Simulation summary

Ca2 Rh2 Zn1 (Immm, orthorhombic) was studied in OFR2, where its cell volume per atom equals 19.8 Å^3/atom.

Cu2 In1 Sc1 (Immm, orthorhombic) was studied in HSE12s, where its cell volume per atom equals 16.5 Å^3/atom. As measured, Cu2 In1 Sc1 (Fm-3m) has a volume of 16.09 Å³/atom (diffraction).

Y2SeSTe (Imm2) was studied in DFT-LDA, where its cell volume per atom equals 28.8 Å^3/atom.

Cl6 Ru1 Zr1 (P31m, trigonal) was studied in vdW-DF2, where its cell volume per atom equals 25.5 Å^3/atom.

In1 S3 Sc1 (P21/m, monoclinic) was studied in r2SCAN+rVV10, where its cell volume per atom equals 24.5 Å^3/atom.

Within Tersoff (force field), ordered Si0.5Ge0.5 (Imm2, orthorhombic) is found to have a cell volume per atom of 22.7 Å^3/atom.

AgAlSiSe4 (I-4) was studied in DFT-LDA, where its cell volume per atom equals 22.8 Å^3/atom.

1T-SiTe2 (+1.2% (0001) biaxial strain) was studied in DFT-LDA, where its cell volume per atom equals 26.1 Å^3/atom.